DFT results

rhombohedral TiSnF6 in R-3, rhombohedral by hybrid DFT (HSE06) → calculated least direct gap 3.80 eV
BiVO4 in Pbcn by hybrid DFT (HSE06) → calculated least direct gap 3.66 eV
CsCe2N3 in P-3m1 by hybrid DFT (HSE06) → calculated least direct gap 2.16 eV
rhombohedral ZnGa2ZrN4 in R3m, rhombohedral by hybrid DFT (HSE06) → calculated least direct gap 3.16 eV, density 6.18 g/cm³, energy above competing phases 21 meV/atom
rhombohedral KYS2 in R-3m, rhombohedral by hybrid DFT (HSE06) → calculated least direct gap 4.10 eV
anti-PbCl2-type Rb2S by hybrid DFT (HSE06) → calculated least direct gap 3.12 eV
tetragonal LuAgTe2 in P-421m, tetragonal by hybrid DFT (HSE06) → calculated least direct gap 1.45 eV
monoclinic WMoO6 in P21, monoclinic by hybrid DFT (HSE06) → calculated least direct gap 3.17 eV
Ba2SrSb2 in Pnma by hybrid DFT (HSE06) → calculated least direct gap 1.04 eV
Ho2MgSe4 in Fd-3m by hybrid DFT (HSE06) (remark: 4f levels left out) → calculated least direct gap 2.14 eV
CsCuZnS2 in I-4m2 by hybrid DFT (HSE06) → calculated least direct gap 2.69 eV
orthorhombic FeAsO4 in C2221, orthorhombic by r2SCAN+U → calculated least direct gap 3.28 eV
NiAs-type MgPo by hybrid DFT (HSE06) → calculated least direct gap 0.92 eV
PbSb2O6-type SrSb2O6 in P-31m by DFT (r2SCAN) → calculated least direct gap 4.03 eV
orthorhombic Ag2SiO3 in P212121, orthorhombic by hybrid DFT (HSE06) → calculated least direct gap 2.02 eV
Ba2MgSb2 in Pnma by hybrid DFT (HSE06) → calculated least direct gap 1.13 eV
triclinic CsBaScGe2O7 in P-1, triclinic by DFT (r2SCAN) → calculated least direct gap 4.90 eV
tetragonal PbCl2F2 in I4/mmm, tetragonal by hybrid DFT (HSE06) → calculated least direct gap 2.86 eV
rhombohedral Ca2P2Se6 in R-3, rhombohedral by hybrid DFT (HSE06) → calculated least direct gap 3.27 eV
Ba2AuO2Br in Immm by hybrid DFT (HSE06) → calculated least direct gap 4.04 eV
tetragonal Li2BeS2 in P-4m2, tetragonal by hybrid DFT (HSE06) → calculated least direct gap 3.67 eV
wulfenite (PbMoO4) by hybrid DFT (HSE06) → calculated least direct gap 3.76 eV
Tc2Al2GeSi in P4mm by DFT (r2SCAN) → calculated least direct gap 1.08 eV
cubic Cs2AgBiBr6 in Fm-3m, cubic by r2SCAN+rVV10 → calculated least direct gap 2.69 eV [measured: Cs2AgBiBr6 (Fm-3m): smallest direct gap = 2.5 eV (film, optical absorption)]